MoVS2Se2 (P-6m2); rev-vdW-DF2; unit cell dimension a 3.230 angstrom; c lattice constant 12.53 angstrom; ρ 5.409 g/cm^3; mean nearest-neighbor separation 2.448 angstrom
ScPb2NbO6 (Amm2), -1.5% biaxial strain in the (100) plane; DFT (PBE); computed band-gap energy 2.82 eV; vs measured: unstrained ScPb2NbO6 (alloy, Pm-3m): band gap = 3.2 eV (optical absorption edge)
Pb2HfSnO6 (P4/mmm), at a pressure of 16 GPa; DFT (PBEsol); relative volume change -7.473 %
CoNi3Cu8 (Pm-3m); DFT (PBEsol); volume 13.2 A^3/atom
palladium (Fm-3m); DFT (PBE); bulk modulus K 168 GPa; vs measured: bulk modulus = 182 GPa (293 K)
α-molybdenum disilicide (I4/mmm); TPSS; electronic DOS in a window of about ±0.2 eV centered on the Fermi energy 0.085 states/eV per atom
La2MnSnO6 (Fm-3m), at 10 GPa; r2SCAN+rVV10; net spin moment 0.48 μ_B/atom
MgZnO2 (Pm); rigid-ion Morse (force field); volume 11.8 A^3/atom
YIn2N3 (P-3m1); rSCAN (remark: doubtful); orientationally averaged effective hole mass (harmonic average) 0.661 m₀
AlB3As4 (P-43m); PET-OMAD-S (machine-learned potential); volume 15.9 A^3/atom
RhCo4Ni2 (R3m), (0001) plane strained biaxially by -1.5%; DFT (PBE); electronic DOS in a window of about ±0.2 eV centered on the Fermi energy 1.228 states/eV per atom; spin polarization near the Fermi level -59.78 %; maximum spin magnetic moment on a single atom 1.851 Bohr magnetons; total energy per atom referenced to zero strain 7.773 meV/atom; mean in-plane stress (negative in compression) -7.566 GPa
TaNbWC3 (Imm2); PET-OMat-S (machine-learned potential); Voigt–Reuss–Hill shear modulus 177.2 GPa; Hill Young's modulus EH 446.6 GPa; ν_VRH 0.260; longitudinal acoustic velocity (polycrystalline average) 6.651 km/s; polycrystalline transverse sound velocity 3.788 km/s; ΘD (elastic) 562.5 K
LiBiZr2O6 (P4/mmm); DFT (r2SCAN); E_f -2.62 eV atom⁻¹
ScTaCl8 (P2); DFT (PBE) (remark: doubtful); me* 2.85 m₀
SnGe2O6 (C222), constrained to the SnSi2O6 lattice; HSE06@PBE; computed band-gap energy 4.81 eV
Ba3SrNb2O9 (P6_3/mmc), [1-100] axis strained by +1.5%, remaining dimensions unchanged; PET-OMat-S (machine-learned potential); total energy per atom referenced to zero strain 1.744 meV/atom; σ (uniaxial, tension positive) 2.091 GPa
Zr3Ta3Ga4 (Amm2), (001) plane strained biaxially by -0.8%; PET-OMat-S (machine-learned potential); volume 18.1 A^3/atom
Mg5In (P-62m), (0001) plane strained biaxially by +0.8%; DFT (PBE); mean in-plane stress (negative in compression) 0.488 GPa
ZnTiNiO4 (Imma); DFT (PBEsol) (remark: doubtful: it includes the strain energy of another functional's geometry); E_f -2.05 eV atom⁻¹
HfGeTi2O8 (P422); mBJ; computed band-gap energy 1.84 eV
Ni2Ge (P63/mmc); DFT (r2SCAN); unit cell dimension a 3.980 angstrom; c lattice constant 5.036 angstrom; ρ 9.135 g/cm^3; mean nearest-neighbor separation 2.371 angstrom; vs measured: a = 3.95, c = 5.04 Å (NiAs type)
AgAlTe2 (Amm2); PBE+D3(BJ); electronic DOS in a window of about ±0.2 eV centered on the Fermi energy 0.242 states/eV per atom; avg. Fermi velocity vF 9.103 10⁵ m/s
MgZn5Se3Te3 (P3m1), shear strain of +1.12% between the [11-20] and [0001] directions; vdW-DF-cx; computed band-gap energy 0.76 eV
SrInMnO4 (I4mm); rSCAN (remark: not the ground state; doubtful: it includes the strain energy of another functional's geometry); E_f -2.14 eV atom⁻¹
HfNiSi2 (Pmm2); SCAN; electronic DOS in a window of about ±0.4 eV centered on the Fermi energy 0.376 states/eV per atom
Fe2PtPdNi4 (Amm2); PET-OMat-S (machine-learned potential); lowest optical-branch frequency at the BZ center (negative for an imaginary mode) 98.82 cm^-1
TaC (P63mc); PET-OMAD-S (machine-learned potential); lowest optical-branch frequency at the BZ center (negative for an imaginary mode) 47.83 cm^-1
KSrCO3F (P-6m2), ε_[0001] = +3%, uniaxial; DFT (r2SCAN); lowest optical-branch frequency at the BZ center (negative for an imaginary mode) 77.37 cm^-1; average electronic part of the relative permittivity 2.229; mean long-wavelength refractive index 1.493; signed birefringence (nε − nω) -0.109; vs measured: unstrained KSrCO3F (P-6m2): size of the birefringence = 0.1049 (at 1064 nm, refractive indices measured at five wavelengths)
1T-hafnium diselenide (P-3m1), (0001) plane strained biaxially by -1.5%; PBE+D3(BJ); unit cell dimension a 3.658 angstrom; c lattice constant 6.115 angstrom; ρ 7.886 g/cm^3; mean nearest-neighbor separation 2.655 angstrom; distance from hafnium to the closest atom in its first coordination shell 2.655 angstrom; longest Hf–X distance (X = first-shell neighbor) 2.655 angstrom; vs measured: unstrained HfSe2 (P-3m1): density = 7.46 g/cm³; unstrained HfSe2 (octahedral coordination, P-3m1): a = 3.748, c = 6.159 Å
CuCr2S4 (Fd-3m), started as I41/amd; MS2 (remark: doubtful: it includes the strain energy of another functional's geometry); E_f -0.77 eV atom⁻¹
δ-gallium selenide (P6_3mc); PBE+D3(BJ); single-crystal elastic constant C33 38.96 GPa; single-crystal elastic constant C44 10.17 GPa
Gd4Co3Ga16 (P4/mmm); PBE+U; net spin moment 0.00 μ_B/atom